* TiMnRhSn (F-43m, no. 216), Rh$_{Mn}^{0}$, 32-atom cell, chemical potentials of the pure elements: MACE-MPA-0+D3(BJ) (machine-learned potential) E$_{form}$ -1.10 eV
* Sc$_{2}$RuZn$_{2}$ (I4/mmm, no. 139): GGA-PBEsol volume per atom 16.5 Å³ per atom
* SrCaSb (I4/mmm, no. 139), Sn$_{Sb}$, 1 out of 10: r²SCAN computed width of the largest electronic gap close to E$_{F}$ 0.206 eV, computed E$_{gap}$ (HOMO-LUMO) 0.000 eV
* Cd$_{3}$ZnSSe$_{3}$ (Amm2, no. 38): GGA-PBEsol formation energy per atom -0.57 eV atom⁻¹
* AgBi2S3Cl (P21/m), (010) surface, 7.9 Å film: LAK ionization potential 5.39 eV
* LaRhP (I41md), (110) surface, 5.8 Å film: HSE06 DOS within ~0.2 eV of E$_{F}$ 0.436 states/eV per atom
* Cs$_{2}$OsO$_{2}$Cl$_{4}$ (100) (I4/mmm, no. 139), film 7.2 angstroms in thickness: HSE06 surface energy σ 0.08 J m-2
* Na$_{2}$HgSnSe$_{4}$ (I-4, no. 82): PET-OMAD-S (machine-learned potential) elastic stiffness c44 10.70 GPa, polycrystalline Poisson's ratio ν (Hill average) 0.396, speed of sound (longitudinal, polycrystalline) 2.583 km/s, polycrystalline transverse sound velocity 1.072 km/s, Debye temperature from elastic constants 115.7 K
* Li$_{3}$TaO$_{4}$ (P2/c, no. 13), V$_{Li}^{0}$ (site 4 of 6), 48-atom simulation cell: TASK total spin magnetic moment of the cell 1 μB, maximum local spin moment 0.360 μB
* U$_{2}$Ir$_{2}$Sn (100) (P4/mbm, no. 127), film 3.8 angstroms in thickness: PBEsol+SOC work function Φ 3.58 eV
* Al5As3Sb2 (R3m), (11-20) surface, 8.3 Å film: r2SCAN+SOC (remark: doubtful: it includes the strain energy of another functional's geometry) surface energy σ 0.68 J m-2
* Cd$_{2}$Zn$_{6}$S$_{5}$Se$_{3}$ (P3m1, no. 156), V$_{S}^{0}$ (site 5 of 5), 48-atom cell, chemical potentials of the pure elements: r²SCAN E$_{form}$ 4.01 eV
* Nb2MoWPt2Al10 (Fmm2): r²SCAN mass density 7.650 g cm⁻³, ⟨d$_{NN}$⟩ 2.654 angstrom, unit cell dimension a 7.413 angstrom, b 7.558 angstrom, lattice constant c 17.44 angstrom, average distance d$_{avg}$ from Mo to the 12 nearest atoms 2.784 angstrom
* Co$_{2}$AuCu$_{3}$Sn$_{6}$ (P312, no. 149), Fe$_{Co}$ (next to 2 Cu and 6 Sn), 1 out of 6: WC (remark: doubtful: it includes the strain energy of another functional's geometry) substitution energy E$_{sub}$ 0.54 eV
* Zr3S2Te4 (P3m1), Nb substituting for Zr (site 2 of 3), 1 in 12: rVV10 (remark: doubtful) substitution energy E$_{sub}$ 1.47 eV
* MnPtGe (P-6m2): HSE06 computed band gap E$_{g}$ 0.00 eV
* Eu$_{2}$CN$_{2}$Cl$_{2}$ (C2/m, no. 12): GGA-PBEsol unit cell dimension a 9.545 angstrom, b 4.112 angstrom, lattice constant c 7.049 angstrom, mass density 5.038 g cm⁻³, ⟨d$_{NN}$⟩ 2.089 angstrom, lattice angle β of the conventional cell 98.68 deg; vs experiment: a = 9.62, b = 4.23, c = 7.222 Å (single crystal, single-crystal structure determination, on the paper's own axes)
* B-V$_{2}$O$_{5}$ (C2/c, no. 15), Pt$_{V}$, 8.33% Pt-doped: DD-PBE0 computed width of the largest electronic gap close to E$_{F}$ 1.067 eV, computed E$_{gap}$ (HOMO-LUMO) 1.060 eV, total spin magnetic moment of the cell 1 μB, maximum local spin moment 0.432 μB; vs experiment: undoped V2O5 (Pmmn): band gap 2.1 eV
* Ge5Si9C2 (Pm), In substituting for Si (site 4 of 9), 1 in 18: SCAN (remark: doubtful: it includes the strain energy of another functional's geometry) substitution energy E$_{sub}$ 1.36 eV
* WMoRuPt (Pmmm, no. 47): r²SCAN volume per atom 14.9 Å³ per atom
* Zr$_{3}$Rh$_{2}$AuAl$_{3}$ (P-62m, no. 189), Au$_{Zr}^{0}$, 27-atom simulation cell: HSE06 DOS within ~0.4 eV of E$_{F}$ 0.358 states/eV per atom
* CsAsS$_{3}$ (Immm, no. 71): HSE06 mass density 2.940 g cm⁻³, ⟨d$_{NN}$⟩ 2.457 angstrom, unit cell dimension a 7.409 angstrom, b 9.325 angstrom, lattice constant c 9.941 angstrom, average distance d$_{avg}$ from As to the 4 nearest atoms 2.176 angstrom
* body-centered cubic Ta: EAM (force field) volume per atom 18.0 Å³ per atom; vs experiment: volume 18.01 Å³/atom (diffraction)
* BaSrTe$_{2}$ (P4/mmm, no. 123), V$_{Te}^{0}$ (next to 2 Ba and 4 Sr), 32-atom simulation cell: r²SCAN total spin magnetic moment of the cell 0.003 μB, maximum local spin moment 0.000 μB